Calculated properties

Crystal  Space group  Case  Method  Remark  Result  experiment
Sr2CrTaO6  No. 124  -  PBEsol+U  not the ground state; doubtful: it includes the strain energy of another functional's geometry  E − E(I4/m ordering) 32.97 meV per atom  -
Rb2YBiS4  P2/m  -  PET-OMAD-S (machine-learned potential)  without LO-TO splitting  highest optical phonon frequency at Γ 257 cm⁻¹  -
ordered YAgZr0.5Ti0.5S4  No. 12  -  SCAN0  -  calculated electronic band gap 2.0 eV  -
In2SbAsS6Se2  No. 1  -  HSE06  -  calculated electronic band gap 2.8 eV  -
NiCo6Pt  No. 187  -  LDA  without LO-TO splitting  highest optical phonon frequency at Γ 297 cm⁻¹  -
wurtzite InAs  P63mc  +1.6% biaxial strain in the (10-10) plane  HSE06  -  atomic volume 29 Å^3/atom  unstrained InAs (F-43m): volume = 27.79 Å³/atom (diffraction)
Fe2Ni5Zn  No. 139  -  optPBE-vdW  -  average DOS within approximately ±0.2 eV of the Fermi level 0.834 states/eV per atom; spin polarization near E_F -49.71 %; maximum spin magnetic moment on a single atom 2.505 μB  -
YPdGa  No. 189  -  PET-MAD-S 1.6 (machine-learned potential)  -  elastic tensor component C44 50.90 GPa; Poisson's ratio ν_H in the Hill approximation 0.343; isotropic aggregate V_P 4.232 km s⁻¹; transverse sound velocity v_t of the polycrystalline aggregate 2.068 km s⁻¹; θ_D from the mean sound velocity 256.5 K  -